Computed values

GaRuY (space group P6̄m2, #187) | r²SCAN | volume: 19.5 Å³ per atom
CSn₁₃ (space group I4̄m2, #119) | vdW-DF2 | density of states within about 0.4 eV of the Fermi level: 0.292 states/eV per atom
BaCa3Te4 (space group Cmmm) | SevenNet-l3i5+D3(BJ) (machine-learned potential) | shear modulus (Hill average): 18.36 GPa | Young's modulus (Hill average): 47.63 GPa | Poisson's ratio (Hill average): 0.297 | longitudinal speed of sound in a polycrystal: 3.689 km/s | transverse speed of sound in a polycrystal: 1.981 km/s | elastic Debye temperature: 203.1 K
BiCu₂LiS₄ (space group I4̄2m, #121), -1.5% (001) biaxial strain | PET-MAD-S 1.6 (machine-learned potential) | volume: 20.7 Å³ per atom
Au₃Ni (space group I4/mmm, #139) | PBEsol+DMFT | largest lasting moment of a d shell in the paramagnet: 0.510 μB | largest instantaneous moment of a d shell: 1.009 μB | mass enhancement of the quasiparticles: 2.409
ZnS (space group R3m), +4.5% biaxial strain in the (0001) plane | PET-OMAD-S (machine-learned potential) | volume: 20.5 Å³ per atom [experimental value: unstrained ZnS (8-layer polytype, P63mc): volume 19.71 Å³/atom (diffraction)]
BaCaSi4 (space group P-3m1) | HSE | calculated band gap: 0.00 eV
AlGa₄Pt₂Sr (space group Amm2, #38) | WC (remark: doubtful: it includes the strain energy of another functional's geometry) | energy of formation: -0.54 eV per atom